Task: estimate the r2SCAN meta-GGA result for Pd3PtGe2Si2 (space group Pm).
Answer: near-Fermi-level density of states (DOS, window half-width ≈ 0.4 eV) 0.273 states/eV per atom

Q: What does DFT (PBEsol) give for Ta3MoW2N6 (space group P3) (remark: doubtful: the average over energy may be far from the value at the Fermi level itself, and can even change the other way)?
A: The near-Fermi-level density of states (DOS, window half-width ≈ 0.4 eV) is 0.441 states/eV per atom.

Task: estimate the LAK result for a neutral vacancy on the Au sublattice in pyrite-type AuSb2 (cell size N_atoms = 24).
Answer: near-Fermi-level density of states (DOS, window half-width ≈ 0.4 eV) 0.432 states/eV per atom

Task: estimate the DFT (PBE) result for Ni3AgAl4 (space group Cmmm).
Answer: near-Fermi-level density of states (DOS, window half-width ≈ 0.4 eV) 0.327 states/eV per atom

Q: What does r2SCAN meta-GGA give for SnCdSe2 (space group P4/mmm)?
A: The near-Fermi-level density of states (DOS, window half-width ≈ 0.4 eV) is 0.155 states/eV per atom.

Task: estimate the r2SCAN+D3(BJ) result for a neutral Bi vacancy in BiTaS4 (space group Cm) (36-atom cell).
Answer: near-Fermi-level density of states (DOS, window half-width ≈ 0.4 eV) 0.217 states/eV per atom

Task: estimate the r2SCAN meta-GGA result for Si substituting for Ag in hcp Ag (space group P63/mmc) (1 in 36).
Answer: near-Fermi-level density of states (DOS, window half-width ≈ 0.4 eV) 0.264 states/eV per atom

Task: estimate the DFT (PBE) result for VMoC (space group I-4m2).
Answer: near-Fermi-level density of states (DOS, window half-width ≈ 0.4 eV) 0.733 states/eV per atom

Task: estimate the DFT-LDA result for a neutral vacancy on the N sublattice (next to 2 Hf and 3 Mo) in HfMoN2 (space group P-6m2) (cell size N_atoms = 32).
Answer: near-Fermi-level density of states (DOS, window half-width ≈ 0.4 eV) 0.465 states/eV per atom

Task: estimate the DFT (PBEsol) result for Ti3VMn4B4 (space group Amm2).
Answer: near-Fermi-level density of states (DOS, window half-width ≈ 0.4 eV) 0.827 states/eV per atom, electron spin polarization in an energy window around EF 0.69 %, highest spin magnetic moment among all atomic sites 0.196 Bohr magnetons and E_mix (ref. VMnB and TiMnB, both Fmmm) 2.358 meV/atom

Task: estimate the r2SCAN meta-GGA result for a Cd-on-Sb substitution in Pt2Bi3Sb (space group R-3) (1 of 4 replaced).
Answer: near-Fermi-level density of states (DOS, window half-width ≈ 0.4 eV) 0.384 states/eV per atom

Q: What does LDA (VWN) give for a Co-on-Ru substitution (site 3 of 3) in MoRu5 (space group P-6m2) (Co doping level: 20%)?
A: The near-Fermi-level density of states (DOS, window half-width ≈ 0.4 eV) is 1.013 states/eV per atom, the electron spin polarization in an energy window around EF is -0.56 %, the net μ_spin per cell is 1.086 Bohr magnetons and the highest spin magnetic moment among all atomic sites is 1.018 Bohr magnetons.

In experiments on Ni (Fm-3m), the ordered moment is 0.62 μB (for Ni, neutron scattering).
Q: What does DFT (PBE) give for fcc Ni?
A: The near-Fermi-level density of states (DOS, window half-width ≈ 0.4 eV) is 1.534 states/eV per atom, the electron spin polarization in an energy window around EF is -68.95 % and the highest spin magnetic moment among all atomic sites is 0.657 Bohr magnetons.

Task: estimate the r2SCAN meta-GGA result for a neutral Sn interstitial in AgGaSn2O6 (space group R3) (40-atom cell) (remark: doubtful: the average over energy may be far from the value at the Fermi level itself, and can even change the other way).
Answer: near-Fermi-level density of states (DOS, window half-width ≈ 0.4 eV) 0.015 states/eV per atom

Task: estimate the DFT-LDA result for a neutral vacancy on the Sb sublattice in Hf6NiSb2 (space group P31m) (cell size N_atoms = 27).
Answer: near-Fermi-level density of states (DOS, window half-width ≈ 0.4 eV) 0.860 states/eV per atom

Q: What does DFT (PBEsol) give for a P-on-O substitution (6-fold site) in Li3Fe3TeO8 (space group R-3m) (P doping level: 6.25%)?
A: The near-Fermi-level density of states (DOS, window half-width ≈ 0.4 eV) is 0.453 states/eV per atom, the electron spin polarization in an energy window around EF is -76.13 %, the net μ_spin per cell is 21.88 Bohr magnetons and the highest spin magnetic moment among all atomic sites is 3.684 Bohr magnetons.